Simulation summary

r²SCAN+rVV10 gives Ac1 Bi1 Li1 (space group P4/nmm) a maximum on-site magnetic moment of 0.11 μB, a magnetization of 0.00 T, a modulus of the electron spin polarization P(E_F) of 0.00 % and an E(lowest non-FM order) − E(FM) of -6 meV per magnetic atom. r²SCAN gives Mn3 Sn2 (space group Pnma) (remark: the magnetic order is undecided) a maximum on-site magnetic moment of 3.74 μB, a magnetization of 1.34 T, a modulus of the electron spin polarization P(E_F) of 50 % and an E(lowest non-FM order) − E(FM) of 1 meV per magnetic atom. In experiments on Mn3 Sn2 (Pnma), the ordered moment is 2.3 μB (powder, for Mn, neutron diffraction at low temperature). r²SCAN predicts that FePt5Ga2 (space group Cmmm) (remark: the magnetic order is undecided) has a maximum on-site magnetic moment of 3.36 μB, a magnetization of 0.00 T, a modulus of the electron spin polarization P(E_F) of 0.00 % and an E(lowest non-FM order) − E(FM) of -7 meV per magnetic atom. r²SCAN+rVV10 predicts that Br1 Sc1 (space group R-3m) (remark: the magnetic order is undecided) has a maximum on-site magnetic moment of 0.41 μB, a magnetization of 0.19 T, a modulus of the electron spin polarization P(E_F) of 70 % and an E(lowest non-FM order) − E(FM) of 1 meV per magnetic atom. r²SCAN predicts that Ag1 La6 Pd2 (space group P-31m) has a maximum on-site magnetic moment of 0.13 μB, a magnetization of 0.10 T and a modulus of the electron spin polarization P(E_F) of 5 %. r²SCAN+U predicts that F6 Mg2 V1 (space group P42/mnm) (remark: the magnetic order is undecided) has a maximum on-site magnetic moment of 2.28 μB, a magnetization of 0.34 T and an E(lowest non-FM order) − E(FM) of 0.0 meV per magnetic atom. r²SCAN gives Be1 Co1 Zr1 (space group Pnma) a maximum on-site magnetic moment of 0.82 μB, a magnetization of 0.00 T, a modulus of the electron spin polarization P(E_F) of 0.00 % and an E(lowest non-FM order) − E(FM) of -14 meV per magnetic atom. r²SCAN+U gives Zr2MoO6 (space group P-1) (remark: the magnetic order is undecided) a maximum on-site magnetic moment of 1.15 μB, a magnetization of 0.23 T and an E(lowest non-FM order) − E(FM) of 0.0 meV per magnetic atom. r²SCAN gives Y6AlSi2 (space group P-62m) a maximum on-site magnetic moment of 0.42 μB, a magnetization of 0.24 T, a modulus of the electron spin polarization P(E_F) of 88 % and an E(lowest non-FM order) − E(FM) of 30 meV per magnetic atom. r²SCAN gives Ga2 Hf3 N1 (space group P4132) (remark: the magnetic order is undecided) a maximum on-site magnetic moment of 0.05 μB, a magnetization of 0.06 T, a modulus of the electron spin polarization P(E_F) of 33 % and an E(lowest non-FM order) − E(FM) of 2 meV per magnetic atom. r²SCAN+U predicts that wolframite-type NiMoO4 has a maximum on-site magnetic moment of 1.69 μB, a magnetization of 0.00 T and an E(lowest non-FM order) − E(FM) of -10 meV per magnetic atom. Experiment gives NiMoO4 (C2/m) an ordered moment of 1.62 μB (for Ni, 1.5 K, neutron powder diffraction). r²SCAN predicts that Sc3ReB7 (space group Cmcm) (remark: the magnetic order is undecided) has a maximum on-site magnetic moment of 0.31 μB, a magnetization of 0.05 T, a modulus of the electron spin polarization P(E_F) of 34 % and an E(lowest non-FM order) − E(FM) of 2 meV per magnetic atom. r²SCAN predicts that Co1 Cr1 Ge1 (space group P63/mmc) has a maximum on-site magnetic moment of 2.91 μB, a magnetization of 0.00 T, a modulus of the electron spin polarization P(E_F) of 0.00 % and an E(lowest non-FM order) − E(FM) of -146 meV per magnetic atom. r²SCAN gives Mn1 Sn4 Ti1 (space group P6222) a maximum on-site magnetic moment of 3.67 μB, a magnetization of 0.27 T, a modulus of the electron spin polarization P(E_F) of 11 % and an E(lowest non-FM order) − E(FM) of 47 meV per magnetic atom. r²SCAN predicts that Fe3 Ge2 Zr1 (space group P63/mmc) has a maximum on-site magnetic moment of 2.82 μB, a magnetization of 0.00 T, a modulus of the electron spin polarization P(E_F) of 0.00 % and an E(lowest non-FM order) − E(FM) of -52 meV per magnetic atom. r²SCAN gives Fe2 La2 S5 (space group Cmc21) a maximum on-site magnetic moment of 3.39 μB, a magnetization of 0.00 T and an E(lowest non-FM order) − E(FM) of -13 meV per magnetic atom.